Computed values

compound & space group & case & theory & volume per atom [Å3/atom] & measured \\
\hline
rutile NbO2 & P42/mnm & - & LDA & 11.4 & NbO2 (I41/a): volume = 11.72 Å³/atom (diffraction) \\
HfTaSi2 & Pmmm & - & PET-MAD-S 1.6 (machine-learned potential) & 16.5 & - \\
Zn$_{3}$In$_{2}$Te$_{6}$ & P3m1 & - & PBE+D3(BJ) & 30.5 & - \\
TiSiO$_{4}$ & Cmmm & +0.75% biaxial strain in the (001) plane & vdW-DF-cx & 9.3 & - \\
ordered Zr$_{0.5}$Ti$_{0.5}$Si$_{2}$ & Amm2 & -1% uniaxial strain along [010] & GGA-PBE & 15.5 & - \\
RhNi & R-3m & - & rVV10 & 13.1 & - \\
wurtzite ZnS & P6$_{3}$mc & -0.8% biaxial strain in the (0001) plane & Stillinger-Weber (force field) & 19.6 & unstrained ZnS (P63mc): volume = 19.81 Å³/atom (diffraction) \\
MgTiO3 & P4mm & - & PBE+D3(BJ) & 12.5 & MgTiO3 (R-3): volume = 10.26 Å³/atom (diffraction) \\
VMoS$_{4}$ & C2/m & - & LDA & 16.1 & - \\
CoCu & P6$_{3}$/mmc & - & MACE-MPA-0 (machine-learned potential) & 11.4 & - \\
B2 BeNi & - & - & MACE-MPA-0 (machine-learned potential) & 9.0 & - \\
TiRh & P4/mmm & +2.4% biaxial strain in the (001) plane & PW91 & 15.2 & unstrained TiRh (P4/mmm): volume = 14.95 Å³/atom (diffraction) \\
GeSiCSn & P3m1 & - & GGA-PBE & 19.2 & - \\
AgTlTe$_{2}$ & I-4m2 & - & PET-MAD-S 1.6 (machine-learned potential) & 29.5 & volume = 29.23 Å³/atom (diffraction) \\
defect chalcopyrite ZnGa2Se4 & I-4 & - & PET-OMat-S (machine-learned potential) & 25.1 & - \\
PbSnF4 & C2221 & started as C2221 (form 1) & LDA & 16.0 & - \\